Simulation summary

PBE0 run on TiSi3C4 (Pmm2), neutral Si vacancy (site 2 of 2), 32-atom cell finished: calculated largest E_g near the Fermi energy = 1.883 eV, calculated highest occupied to lowest unoccupied eigenvalue gap = 1.883 eV, net spin magnetisation per cell = 2 μ_B, largest atomic spin magnetic moment = 0.384 μ_B
HSE06@PBE run on MgZn2Te3 (Pmm2), neutral Zn interstitial, 24-atom cell (remark: doubtful) finished: calculated largest E_g near the Fermi energy = 0.913 eV
LDA (VWN) run on trigonal selenium (P3₁21, No. 152) finished: calculated largest E_g near the Fermi energy = 0.373 eV, calculated highest occupied to lowest unoccupied eigenvalue gap = 0.373 eV [expt.: band gap = 1.8 eV (hexagonal selenium, quoted experimental value)]
GGA-PBE run on tetragonal Mg₂O₃Zn (I4/mmm, No. 139), under +0.75% of biaxial strain in the (001) plane finished: calculated largest E_g near the Fermi energy = 2.300 eV, calculated highest occupied to lowest unoccupied eigenvalue gap = 2.300 eV
HSE06@PBE run on CdZn3S2Se2 (Cmm2) finished: calculated largest E_g near the Fermi energy = 2.325 eV, calculated highest occupied to lowest unoccupied eigenvalue gap = 2.325 eV
rSCAN run on rhombohedral Al₃N₈V₃ (R3, No. 146), Sn-on-Al substitution, 1 in 6 (remark: doubtful) finished: calculated largest E_g near the Fermi energy = 0.390 eV
GGA-PBEsol run on diamond (carbon), Si at a substitutional site, 1 in 32 finished: calculated largest E_g near the Fermi energy = 3.600 eV, calculated highest occupied to lowest unoccupied eigenvalue gap = 3.600 eV [expt.: undoped C (diamond II, Fd-3m): band gap = 5.47 eV]
r²SCAN run on Mg2GeSiN4 (Pc), Bi substituting for Si, 1 in 4 finished: calculated largest E_g near the Fermi energy = 1.417 eV, calculated highest occupied to lowest unoccupied eigenvalue gap = 0.533 eV
HSE run on monoclinic Al₂Ga₂O₈Sn (C2/m, No. 12) finished: calculated largest E_g near the Fermi energy = 4.842 eV, calculated highest occupied to lowest unoccupied eigenvalue gap = 4.842 eV
HSEsol run on trigonal ordered GaSe₀.₇₅S₀.₂₅ (P3m1, No. 156), Zn-on-Ga substitution (site 3 of 4), 1 in 16 finished: calculated largest E_g near the Fermi energy = 1.046 eV, calculated highest occupied to lowest unoccupied eigenvalue gap = 0.000 eV
PBE+D3(BJ) run on LuAlO3 (R32), P substituting for O (next to 2 Al and 2 Lu), 16.7% P finished: calculated largest E_g near the Fermi energy = 1.767 eV, calculated highest occupied to lowest unoccupied eigenvalue gap = 0.419 eV
HSE run on orthorhombic silicon diselenide (Ibam, No. 72), B-on-Si substitution, 8.33% B finished: calculated largest E_g near the Fermi energy = 1.779 eV, calculated highest occupied to lowest unoccupied eigenvalue gap = 0.375 eV, net spin magnetisation per cell = 1 μ_B, largest atomic spin magnetic moment = 0.132 μ_B [expt.: undoped SiSe2 (phase not stated): band gap = 2.4 eV]